Simulation summary

## (11-20)-oriented trigonal barium zinc oxysulfide surface (P3m1, #156), film thickness 8.0 Å
GGA-PBEsol results
theoretical band gap: 2.50 eV
measured: bulk BaZnOS (Cmcm): optical gap = 3.9 eV (give or take 0.3, at an unstated temperature, by diffuse-reflectance spectroscopy)

## orthorhombic ordered Zn0.5Cd0.5Se (Pmn21, #31)
AM05 results
remark: doubtful: it includes the strain energy of another functional's geometry
energy of mixing from ZnSe and CdSe in the P42/mnm structure: 20.64 meV/atom

## Ti4Zr2Co5Rh (I4/mmm)
HSE results
remark: doubtful: it includes the strain energy of another functional's geometry
energy of mixing from Ti2ZrCo3 and Ti2ZrRh3 in the P4/mmm structure: 13.49 meV/atom

## YPd2ZnGa2 (P-3m1), (11-20) surface, 8.5 Å film
rev-vdW-DF2 results
remark: doubtful: it includes the strain energy of another functional's geometry
surface energy: 1.38 J/m²